First-principles data

Within LDA, RuPdNi2Ge4 [Pm] (+2.25% biaxial strain in the (100) plane) is found to have a density of states within about 0.2 eV of the Fermi energy of 0.444 states/eV per atom.
Within PBE+D3(BJ), ordered W0.5Mo0.5S2 [Pm] ((001) biaxial strain, ε = -1%) (remark: doubtful) is found to have a CBM effective mass of 0.55 m0.
In the lab, CdGeP2 (I-42d) shows a volume of 22.15 Å³/atom (diffraction). chalcopyrite CdGeP2 was studied in GGA-PBEsol, where its cell volume per atom equals 22.2 Å³/atom.
Within GGA-PBE, AlBN2 [P3m1] ((0001) biaxial strain, ε = -3%) is found to have a cell volume per atom of 8.0 Å³/atom.
BaPbP [P-6m2] was studied in GGA-PBE (remark: without LO-TO splitting), where its maximum zone-center phonon frequency (no LO-TO splitting) equals 189 cm^-1.
ordered CdS0.5Se0.5 [P3m1] was studied in GGA-PBE, where its enthalpy of formation equals -0.64 eV atom⁻¹.
Within r²SCAN, Ga3AlN4 [Amm2] (+2% uniaxial strain along [010]) is found to have a directionally averaged hole effective mass (harmonic mean) of 0.467 m0, a strain energy E_s of 4.016 meV/atom and a σ (uniaxial, tension positive) of 5.758 GPa.
In2GaAl2N5 [R3m] was studied in PBE+D3(BJ), where its theoretical E_g equals 0.88 eV.